Computed values

We ran r²SCAN on RbAuBr$_{2}$ (I4/mcm, tetragonal) and found that its average volume per atom is 35.2 Å³/atom. When Na$_{6}$CuPd$_{2}$O$_{6}$ (C2/m, monoclinic) is calculated with r²SCAN, the average volume per atom is 13.3 Å³/atom. We ran r²SCAN on LuCu$_{3}$Se$_{3}$ (P$\bar{3}$1m, trigonal) and found that its average volume per atom is 19.2 Å³/atom. When Ag5Sn2Cl9 (I4/mmm) is calculated with r²SCAN, the average volume per atom is 25.6 Å³/atom. When YNiMn2O6 (Pc) is calculated with r2SCAN+U, the average volume per atom is 10.3 Å³/atom. When GdPt$_{2}$Ge$_{2}$ (C2/m, monoclinic) is calculated with r²SCAN, the average volume per atom is 18.6 Å³/atom. When Na$_{5}$AuSb$_{2}$ (R$\bar{3}$m, rhombohedral) is calculated with r²SCAN, the average volume per atom is 27.3 Å³/atom. We ran r2SCAN+rVV10 on Be2CrO4F2 (P31m) and found that its average volume per atom is 9.8 Å³/atom. When SrO2 (I4/mmm) is calculated with PBE, the average volume per atom is 14.4 Å³/atom. Experiment gives it a volume of 13.76 Å³/atom (diffraction). When YPtP (P6$_{3}$/mmc, hexagonal) is calculated with HSE06, the average volume per atom is 18.8 Å³/atom. When MnTh$_{3}$Sb$_{2}$N$_{3}$ (P4/nmm, tetragonal) is calculated with r²SCAN, the average volume per atom is 22.1 Å³/atom. We ran r2SCAN+rVV10 on Gd(OH)$_{3}$·H$_{2}$O (Pmn2$_{1}$, orthorhombic) and found that its average volume per atom is 8.0 Å³/atom.